Computed values

## GaTa2N (space group P63/mmc)
DFT-r2SCAN results
bulk modulus: 234 GPa

## C2Te2F6 (space group P21/c), (101) surface
r²SCAN+D4 results
surface energy per unit area: 0.09 J/m²

## Zr2S3 (space group C2/m), (001) surface
DFT-PBEsol results
work function: 3.32 eV

## CrAg6F12 (space group R-3)
DFT-r2SCAN results
computed bandgap energy: 0.00 eV

## Be3SrO4 (space group P-62c)
DFT-r2SCAN results
mass density: 3.65 g/cc
E_compound − E_competing phases: -10 meV per atom
crystal binding energy relative to isolated atoms: 6.06 eV atom⁻¹

## AlCsS2 (space group I4/mcm)
AFQMC on cohesion (with the RPA's size correction) results
E_coh (AFQMC): 4.056 eV atom⁻¹
correlation share of E_coh: 34 %

## TaK3Te4 (space group I-43m)
r²SCAN+rVV10 results
E_form: -0.92 eV atom⁻¹

## calcium monoaluminate (CaAl2O4) (space group P21/m)
the RPA on the volume (on r²SCAN's orbitals) results
V_0 (RPA): 10.42 Å³ per atom
measured: CaAl2O4 (P21/c): volume = 12.76 Å³/atom (diffraction)

## Pd3Pb2S2 (space group R-3m)
DFT-r2SCAN results
magnetic moment: 0.00 μB per atom

## Ba2GaGe (space group Amm2), (001) surface
DFT-r2SCAN results
surface energy per unit area: 0.26 J/m²

## PtTe5 (space group P2/m)
DFT-r2SCAN results
magnetic moment: 0.00 μB per atom

## CoCu2SiO5 (space group C2/c)
r²SCAN+U results
elastic shear modulus: 31 GPa
Young's modulus E: 84 GPa

## Ti3IrO (space group Cmcm)
DFT-r2SCAN results
E_form: -1.60 eV atom⁻¹

## TiVO4 (space group C2221)
spin-polarised G0W0@HSE06 (with r²SCAN+U's spin-orbit coupling added) results
CBM spin splitting (G0W0+SOC, HSE06 starting point): 0.64 eV
HSE06+G0W0 band gap with spin-orbit coupling: 1.62 eV
energy of the lowest unoccupied d state above the CBM (G0W0 on HSE06, with SOC): 0.00 eV

## Co6Y12Ge (space group Im-3)
DFT-r2SCAN results
largest atomic magnetic moment: 0.95 Bohr magnetons
saturation magnetisation μ_0M_s: 0.01 T
Fermi-level spin polarization magnitude: 5 %
energy by which FM order is favored over the best competing order: 11 meV per magnetic atom

## alpha-Hg3S2Cl2(2 1 1) (space group I213)
r²SCAN+rVV10 results
surface energy per unit area: 0.46 J/m²

## Ti4YN6 (space group C2), double counting: fixed, bands: pbesol, kelvin: 600
PBEsol+DMFT at 600 K with a fixed double counting, paramagnetic results
computed paramagnetic-phase band gap from dynamical mean-field theory: 0.0 eV
DMFT mass renormalization: 1.11
Sommerfeld parameter γ per f.u. in dynamical mean-field theory (DMFT): 5.9 mJ/(mol K²)
maximum persistent local moment μ_loc (one Cartesian component, paramagnetic DMFT): 0.06 Bohr magnetons
largest equal-time local moment ⟨m_z²⟩^(1/2) from dynamical mean-field theory (DMFT): 1.38 Bohr magnetons

## AlCo4Ge3 (space group R3)
DFT-r2SCAN results
magnetic moment: 0.38 μB per atom

## Y2GaSn (space group P21/m)
DFT-r2SCAN results
remark: the crystal is unstable
energy liberated on incorporation of H2: 1.78 eV per molecule

## InFe29O40 (space group I-4)
r²SCAN+U results
magnetic moment: 0.67 μB per atom

## MnGeO3 (space group Pnma)
DFT-r2SCAN results
energy gain of the lowest magnetic state found (collinear or noncollinear) over the trial's own order: 0.0 meV per magnetic atom
frozen-geometry noncollinear (NCL) energy gain: 0.0 meV per magnetic atom
stabilisation energy of non-collinear magnetic order with respect to the lowest-energy collinear order: 0.0 meV per magnetic atom
noncoplanar energy gain ΔE vs. the lowest collinear or coplanar spin arrangement: 0.0 meV per magnetic atom
energy gain of the most stable spin configuration, collinear or otherwise, over ferromagnetic alignment: 29 meV per magnetic atom
net magnetization μ₀M with unconstrained spin directions: 0.00 T

## Sn3MnNa2O8 (space group R3m)
DFT-HSE06 results
cell volume per atom: 14.2 Å³ per atom

## IrNi4Ta (space group F-43m)
the RPA on formation and cohesion (on r²SCAN's orbitals) results
E_coh (RPA): 5.68 eV atom⁻¹
formation energy E_f at the RPA level: -0.289 eV atom⁻¹

## AgCuHgSiS4 (space group I-4)
DFT-r2SCAN results
E_form: -0.45 eV atom⁻¹